First-principles data

DFT-r2SCAN gives a (110) slab of RuZn4 [No. 87] (17.7 Å thick layer) a specific surface energy of 1.12 J m-2.
DFT-HSE06 gives the neutral Mo vacancy (V_Mo) in MoRh9Ta2 [No. 123] (48-site supercell, all Δμ = 0 relative to the elemental phases) (remark: doubtful: it includes the strain energy of another functional's geometry) an E_form of 2.31 eV.
HSE06@PBE predicts that a freestanding sheet of ordered Sb2S1.5Se1.5 [No. 26] (layer number N = 1) (remark: doubtful) has an electron affinity of 4.20 eV.
SG4 predicts that Cd substituting for Ag (Cd_Ag) in Ag2La3Pt7 [No. 12] (site fraction 1/6) (remark: doubtful: the average over energy may be far from the value at the Fermi level itself, and can even change the other way) has a mean density of states in a window of roughly ±0.4 eV centred on E_F of 0.562 states/eV per atom.
EAM (force field) gives a (100) slab of CoFeNi3 [No. 107] (6.1 Å thick layer) a specific surface energy of 2.03 J m-2.
DFT-r2SCAN predicts that Ca3PdAl3Ge2 [P-62m] has an atomic volume of 20.4 Å^3/atom.
r2SCAN+D3(BJ) predicts that Cd substituting for Cu (Cd_Cu) in CuF5Hg [No. 12] (site fraction 1/4) (remark: doubtful: the moment doesn't fit the electron count, so bands are partly filled on this k-mesh) has a net magnetic moment of the simulation cell (spin only) of 1.843 μ_B and a maximum site-projected spin moment of 1.087 μ_B.
DFT-HSE06 gives Cd substituting for Ag (Cd_Ag) (site 3 of 3) in AgCo [No. 164] (dopant: Cd, 16.7%) a mean density of states in a window of roughly ±0.4 eV centred on E_F of 0.292 states/eV per atom, a degree of spin polarisation around E_F of -20.26 %, a net magnetic moment of the simulation cell (spin only) of 12.43 μ_B and a maximum site-projected spin moment of 2.302 μ_B.
DFT-r2SCAN gives the (11-20) surface of Bi2SbTe [R-3m] (6.9 Å film) a mean density of states in a window of roughly ±0.2 eV centred on E_F of 0.509 states/eV per atom.
DFT-r2SCAN gives a (10-10) slab of CuGaMn [No. 189] (20.1 Å thick layer) a work function φ of 4.41 eV.
PET-OMat-S (machine-learned potential) predicts that Sr4AlIn3 [Pm] has a Debye temperature from elastic wave velocities of 177.8 K.
DFT-HSE06 predicts that Fe2GeMn [No. 216] has a net spin moment of 2.19 μ_B/atom. Experimentally, Fe2GeMn (alloy, P63/mmc) has a saturation moment per atom of 1.275 μB (10 K, SQUID magnetometry up to 5 T).
DFT-HSE06 predicts that a neutral Cd antisite on the Pb site (Cd_Pb) in CdPb2SeTe2 [No. 164] (24-atom simulation cell) has a computed widest band gap in the vicinity of the Fermi level of 0.609 eV and a computed electronic gap between occupied and empty levels of 0.609 eV.
DFT-HSE06 gives a neutral Pd antisite on the Ag site (Pd_Ag) in AgPdZr4 [No. 123] (24-site supercell, all Δμ = 0 relative to the elemental phases) (remark: doubtful: it includes the strain energy of another functional's geometry) an E_form of -1.24 eV.
mBEEF predicts that Ag5HfMg4 [No. 123] has a computed E_gap of 0.00 eV.
r2SCAN+D4 gives Al3Ga2NP4 [No. 1] (remark: doubtful: it includes the strain energy of another functional's geometry) a heat of formation of -0.72 eV per atom.